DFT results

crystal, space group, case, method, result, observed
O₂S, No. 41, at 1 GPa, HSE06+D3, mean atomic volume 17.1 Å^3/atom, "O2S (Aea2) at ambient pressure: volume 18.45 Å³/atom (143 K, diffraction)"
Y2Au2ZnHg2, P-1, P-1 order with 25% unlike pairs, DFT (PBEsol), mean atomic volume 21.0 Å^3/atom, -
HfTi₄N (hafnium titanium nitride), No. 15, -, DFT (PBEsol), mean atomic volume 15.4 Å^3/atom, -
intermetallic Cu₂Pd₅, No. 12, at the lattice parameters of Pt₂Pd₅, optPBE-vdW, "near-Fermi-level density of states (DOS, window half-width ≈ 0.2 eV) 1.313 states/eV per atom", -
CsCl-type InYb, -, -, PET-OMat-S (machine-learned potential), mean atomic volume 25.6 Å^3/atom, volume 27.60 Å³/atom (diffraction)
intermetallic Ba₂ZnAl, No. 44, -, DFT-LDA, avg. Fermi velocity vF 3.488 10⁵ m/s, -
Al3Ga4P6As, R3m, -, hybrid DFT (HSE06), computed electronic band gap 1.81 eV, -
intermetallic Ta₂Co₉Ni, No. 123, -, DFT (PBEsol), formation enthalpy -0.14 eV/atom, -